First-principles data

When BaCo₂S₂ in I4/mmm, No. 139 is calculated with r2SCAN, the density ρ is 5.82 g cm⁻³, the decomposition energy ΔE_d (compound minus competing phases) is 211 meV per atom, the E_coh per atom is 4.44 eV atom⁻¹ and the electronic DOS g(E_F) is 0.59 per eV per atom. When K₄Ac₇Cl₂₅ in Pm, No. 6 is calculated with HSEsol, the computed energy band gap is 5.9 eV. We ran r2SCAN+rVV10 on NbBS in P6̄m2, No. 187 and found that its average volume per atom is 15 Å3/atom. We ran r2SCAN on Na2ScSbS4 in P2/m and found that its formation energy is -1.4 eV atom⁻¹. When matlockite-type CaBrF is calculated with r2SCAN, the density ρ is 3.71 g cm⁻³, the decomposition energy ΔE_d (compound minus competing phases) is -24 meV per atom and the E_coh per atom is 4.73 eV atom⁻¹. When NASICON-type NaZr₂(AsO₄)₃ is calculated with r2SCAN, the formation energy is -2.3 eV atom⁻¹. As measured, BaZr(BO3)2 (R3c) has a volume of 13.07 Å³/atom (diffraction). We ran self-consistent phonons (a learned potential corrected by PBEsol, on DFT's structure as the potential relaxed it when warm) on BaZr(BO₃)₂ in R3̄m, No. 166 (temperature: 300) and found that its lowest static phonon frequency in the superlattice at 300 K (SCPH, PBEsol-corrected potential) is -84 cm^-1, its static-limit frequency of the softest cell-doubling zone-boundary mode at 300 K from SCPH with a PBEsol-corrected interatomic potential is -82 cm^-1, its static frequency of the lowest zone-center optical phonon at 300 K (SCPH, PBEsol-corrected potential) is -84 cm^-1, its σ^A (300 K, SCPH, PBEsol-corrected MLIP) is 0.29 and its volume per atom at 300 K (SCPH, PBEsol-corrected ML potential) is 13.10 Å3/atom. We ran r2SCAN on Fe2SiSe4 in I-42m and found that its average volume per atom is 26 Å3/atom. When NaCd₂InS₄ in R3̄m, No. 166 is calculated with r2SCAN+rVV10, the net spin moment is 0.0 Bohr magnetons per atom. We ran r2SCAN+U on MnPdF₆ in R3̄, No. 148 and found that its maximum local magnetic moment is 3.92 μB, its spontaneous magnetization is 0.00 T and its E(lowest non-FM order) − E(FM) is -7 meV per magnetic atom. When Bi2PtO2S2 in Immm is calculated with HSE06, the average volume per atom is 18 Å3/atom. When CaZnAsH in P3m1, No. 156 is calculated with PBE, the density ρ is 4.35 g cm⁻³, the decomposition energy ΔE_d (compound minus competing phases) is -23 meV per atom and the E_coh per atom is 2.71 eV atom⁻¹.